Computed values

Formula; Space group; Case; Method; Remark; Volume per atom [Å³ per atom]; lab value
Zn8SeTe7; P3m1; -1% biaxial strain in the (10-10) plane; PET-OMAD-S (machine-learned potential); -; 27.0; -
α-Bi2SeO5; Aem2; +1.6% uniaxial strain along [001]; r2SCAN+D3(BJ)-ATM; -; 16.0; unstrained Bi2SeO5 (Aem2): volume 15.91 Å³/atom (293 K, diffraction)
MgHgSi2As4; I-4; -; optPBE-vdW; -; 24.8; -
TaAuZn4; P6/mmm; -; rMS-RPBEl; -; 15.2; -
TaNi3; Fmmm; -; hybrid DFT (HSE06); -; 11.9; TaNi3 (Pmmn): volume 12.22 Å³/atom (diffraction)
In4AlGaP2As4; Cm; -; r2SCAN+D3(BJ); -; 25.3; -
C54 titanium disilicide; Fddd; -; hybrid DFT (HSE06); -; 13.9; volume 14.14 Å³/atom (diffraction)
Cd3HgSTe3; P3m1; -1% axial strain in the [11-20] direction; DFT (r2SCAN); -; 32.6; -
Mn2CoGe; F-43m; -0.75% axial strain in the [001] direction; DFT (r2SCAN); -; 13.2; -
YHf2N3; P-3m1; -2% uniaxial strain along [0001]; DFT-PBEsol; -; 12.1; -
Rb4HCl2Br; P2/m; -; PET-OMAD-S+D3(BJ) (machine-learned potential); -; 32.9; -
Au3Co2NiO6; C2/m; -; r2SCAN+rVV10; not the ground state; 11.0; -